[rVV10] ordered As0.5P0.5Bi2 in Cm: cell volume per atom = 32.3 A^3/atom
[AM05] In4AlPAs4 in Imm2: cell volume per atom = 26.6 A^3/atom
[DFT-HSE06] LaAgCdSb2 in P3m1: cell volume per atom = 28.7 A^3/atom
[DFT-HSE06] LiCo2Si in Fm-3m: cell volume per atom = 9.7 A^3/atom
[DFT-PBEsol] half-Heusler VRuSb: cell volume per atom = 17.8 A^3/atom
[r²SCAN+rVV10] Sc3RuLiAg in I4/mmm: cell volume per atom = 18.6 A^3/atom
[DFT-r2SCAN] ScGaAl2N4 in Pm: cell volume per atom = 11.6 A^3/atom
[DFT-r2SCAN] NaCl-type indium monoarsenide: cell volume per atom = 23.0 A^3/atom; vs expt.: InAs (F-43m): volume 27.79 Å³/atom (diffraction)
[SevenNet-l3i5+D3(BJ) (machine-learned potential)] NbOFBr2 in C2: cell volume per atom = 23.2 A^3/atom
[DFT-PBEsol] Ta3Ru in P4/mmm: cell volume per atom = 16.5 A^3/atom
[DFT-r2SCAN] CdCu2GeTeSe3 in Cm: cell volume per atom = 24.4 A^3/atom
[DFT-r2SCAN] scandium monosilicide in Pnma: cell volume per atom = 18.1 A^3/atom
[DFT (LDA)] NbZrCu2 in P4mm: cell volume per atom = 15.3 A^3/atom
[DFT (LDA)] Ga4TeSeS2 in Cm, -1% biaxial strain in the (100) plane: cell volume per atom = 23.6 A^3/atom
[DFT-r2SCAN] Si2Te5 in C2/m: cell volume per atom = 33.2 A^3/atom
[HSE12] TaWMo in Amm2: cell volume per atom = 16.2 A^3/atom